{"compound": "Ge4Se3S", "system": "Sb substituting for S in a sheet, 1 in 4", "method": "HSE06 hybrid DFT", "calculated widest gap near the Fermi level [eV]": 0.997, "net spin moment of the cell [μB]": 1, "largest spin moment on one atom [μB]": 0.128}
{"compound": "(11-20) hexagonal YSeH surface", "space_group": "P-6m2", "system": "film 3.8 angstroms in thickness", "method": "DFT (PBEsol)", "distance between the film's outermost nuclei [Å]": 2.479, "shortest distance between two atoms [Å]": 2.099}
{"compound": "rock-salt InN", "space_group": "Fm-3m", "system": "(001) surface, 14.0 Å film", "method": "DFT (PBEsol)", "remark": "doubtful", "work function [eV]": 4.3}
{"compound": "(11-20) trigonal Cd2SSe surface", "space_group": "P3m1", "system": "film 8.4 angstroms in thickness", "method": "DFT (PBEsol)", "electron affinity [eV]": 4.3}
{"compound": "tetragonal ZrTa4C5", "space_group": "I4/m", "method": "DFT (PBE)", "density of states within about 0.4 eV of the Fermi level [states/eV per atom]": 0.299}
{"compound": "rhombohedral TaSeTe", "space_group": "R3m", "system": "two-dimensional (2D) nanosheet, 3L", "method": "PBE+D3(BJ)", "mean distance to the nearest neighbour [Å]": 2.661, "height between the outermost atoms [Å]": 16.59, "mean spacing of the layers [Å]": 6.536}
{"compound": "monoclinic YInSc5N7", "space_group": "Cm", "method": "TPSS", "remark": "doubtful: it includes the strain energy of another functional's geometry", "energy of mixing from Y2Sc5N7 and In2Sc5N7 in the C2/m structure [meV/atom]": 2.258}
{"compound": "orthorhombic CsRbAs2O4", "space_group": "Pmc21", "method": "PW91", "remark": "doubtful: it includes the strain energy of another functional's geometry", "energy of formation [eV/atom]": -1.5}
{"compound": "monoclinic Al4SiO8", "space_group": "C2/m", "system": "neutral O vacancy (V_O) (next to 3 Al), 26-site supercell", "method": "DFT (PBEsol)", "mean outward shift of the defect site's first shell of neighbours [Å]": -0.054, "largest shift of a host atom [Å]": 0.156}
{"compound": "(010) monoclinic NiAgCu2 surface", "space_group": "P21/m", "system": "film 4.0 angstroms in thickness", "method": "DFT (PBE)", "remark": "doubtful: it includes the strain energy of another functional's geometry", "surface energy [J/m2]": 1.7}
{"compound": "(110) chalcopyrite copper gallium ditelluride surface", "system": "film 8.5 angstroms in thickness", "method": "DFT (PBEsol)", "electron affinity [eV]": 3.9}
{"compound": "(110) cubic LuAuSn surface", "space_group": "F-43m", "system": "film 7.1 angstroms in thickness", "method": "vdW-DF-C09", "work function [eV]": 4.0}
{"compound": "orthorhombic Zr2TaTiSi8", "space_group": "C222", "method": "r2SCAN meta-GGA", "remark": "doubtful: it includes the strain energy of another functional's geometry", "energy of mixing from ZrTiSi4 and ZrTaSi4 in the F222 structure [meV/atom]": -5.191}
{"compound": "WN", "space_group": "P63/mmc", "system": "(10-10) surface, 4.9 Å film", "method": "DFT (PBE)", "work function [eV]": 5.0, "measured": "WN (phase not stated): work function = 5 eV"}
{"compound": "tetragonal PaIr3", "space_group": "P4/mmm", "system": "at a (001) biaxial strain of +2.4%", "method": "DFT-LDA", "density of states within about 0.4 eV of the Fermi level [states/eV per atom]": 0.571}
{"compound": "(100) rutile germanium(IV) oxide surface", "system": "film 6.7 angstroms in thickness", "method": "DFT-LDA", "electron affinity [eV]": 6.5}
{"compound": "HfZrV2S8", "system": "two-dimensional (2D) nanosheet", "method": "DFT (PBE)", "work function [eV]": 5.9}
{"compound": "(100) orthorhombic Pt2GeSi surface", "space_group": "Pmma", "system": "film 4.9 angstroms in thickness", "method": "DFT (PBEsol)", "surface energy [J/m2]": 0.8}
{"compound": "NaMoO2", "space_group": "R-3m", "system": "(11-20) surface, 7.1 Å film", "method": "DFT (PBE)", "work function [eV]": 2.3}
{"compound": "monoclinic WTi3Si3Ge", "space_group": "Pm", "system": "neutral Ti vacancy (V_Ti) (next to 2 Ge, 4 Si and 6 Ti), 32-site supercell", "method": "r2SCAN meta-GGA", "density of states within about 0.4 eV of the Fermi level [states/eV per atom]": 0.603}
{"compound": "(100) orthorhombic TiMo surface", "space_group": "Cmmm", "system": "film 9.5 angstroms in thickness", "method": "DFT (PBE)", "density of states within about 0.2 eV of the Fermi level [states/eV per atom]": 1.359}
{"compound": "(010) orthorhombic ditantalum pentoxide surface", "space_group": "Pmmn", "system": "film 19.7 angstroms in thickness", "method": "HSE06@PBE", "calculated smallest direct gap [eV]": 3.860, "measured": "bulk Ta2O5 (Amm2): band gap = 4.0 eV (powder, diffuse reflectance)"}
{"compound": "SnGeHf2O6", "system": "Hf-site Nb (Nb_Hf) in a sheet, substituted fraction x = 1/6", "method": "DFT-LDA", "net spin moment of the cell [μB]": 1, "largest spin moment on one atom [μB]": 0.517}
{"compound": "Al2InP2As", "space_group": "Cm", "system": "Se substituting for P (site 3 of 4), 12.5% Se", "method": "DFT (PBE)", "lattice constant a [Å]": 21.20, "lattice constant b [Å]": 4.043, "lattice constant c [Å]": 7.091, "mean distance from the doped site to its 4 nearest neighbours [Å]": 2.648, "change in volume per atom [%]": 1.628}